Calculated properties

DFT (LDA) gives VFe3N (P4/mmm) a theoretical E_g of 0.00 eV.

HSE06@PBE predicts that SnGe3Se2S2 (Pm) (+3% biaxial strain in the (001) plane, other dimensions held) has a theoretical E_g of 1.60 eV.

DFT-PBEsol predicts that ScLuO3 (P3m1) has a theoretical E_g of 3.55 eV.

PBE+D3(BJ) predicts that Hg2AsF (P3m1) has a theoretical E_g of 0.00 eV.

Experimentally, AlNb2 (phase not stated) has a band gap of 0 eV (metallic, no gap). PW91 predicts that AlNb2 (P63/mmc) has a theoretical E_g of 0.00 eV.

DFT (LDA) gives TaMoS4 (P-6m2) (-3.6% biaxial strain in the (0001) plane, other dimensions held) a theoretical E_g of 0.00 eV.

WC predicts that YAl2N3 (Immm) has a theoretical E_g of 1.29 eV.

HSE06@PBE predicts that ordered InSe0.5S0.5 (R3m) (+1.5% biaxial strain in the (0001) plane, other dimensions held) (remark: doubtful: the step to a band edge, which was taken from another method's bands, may not hold here) has a theoretical E_g of 0.66 eV.

DFT-r2SCAN gives a two-dimensional structure of SnSe2 a theoretical E_g of 1.13 eV.

In the lab, unstrained LiNbO3 (R3c) shows a band gap of 4.0 eV (approximate). HSE06@PBE gives ferroelectric LiNbO3 (R3c) (-3% uniaxial strain along [1-100]) a theoretical E_g of 5.49 eV.

DFT-PBEsol predicts that TiVO4 (Cmmm) (on the lattice of CrVO4) has a theoretical E_g of 0.00 eV.

DFT-PBE gives a two-dimensional structure of InTeI (+1.5% uniaxial strain along a shortest lattice vector) a theoretical E_g of 1.92 eV.

When GaAlO3 (alloy, R-3c) is measured, the band gap is 6.45 eV (film, XPS energy-loss onset). DFT-PBEsol gives GaAlO3 (Cm) (-3% biaxial strain in the (010) plane, other dimensions held) a theoretical E_g of 3.42 eV.

DFT-PBE gives a two-dimensional structure of InAl2GaSe6 (+1.2% biaxial strain in its plane) a theoretical E_g of 0.56 eV.

DFT-PBE gives Ge2C (I-4m2) a theoretical E_g of 0.00 eV.

DFT-PBEsol gives InAl2As3 (C222) (-0.8% uniaxial strain along [010]) a theoretical E_g of 1.08 eV.

HSEsol predicts that GaB3N2P2 (Pmm2) has a theoretical E_g of 1.13 eV.

mBJ predicts that Hf3Si3N8 (R3) has a theoretical E_g of 3.91 eV.

DFT-HSE06 predicts that GeSi3 (P3m1) (+2% biaxial strain in the (10-10) plane) has a theoretical E_g of 0.78 eV.

Measurements on BaTiO3 (P4mm) find a band gap of 3.3 eV (n-type). LDA+U predicts that BaTiO3 (I4/m) has a theoretical E_g of 2.61 eV.

Experiment gives Pd (phase not stated) a band gap of 0 eV (a metal, no gap). DFT-PBE predicts that Pd (Im-3m) has a theoretical E_g of 0.00 eV.

DFT-PBEsol gives AgSn2As2 (R-3m) a theoretical E_g of 0.00 eV.

DFT-HSE06 gives SnTiO2Se (Pmm2) (at 10 GPa) a theoretical E_g of 0.00 eV.

Experimentally, Ag (Fm-3m) has a band gap of 0 eV (a metal, no gap). WC predicts that 4H hexagonal Ag (started as P63/mmc) has a theoretical E_g of 0.00 eV.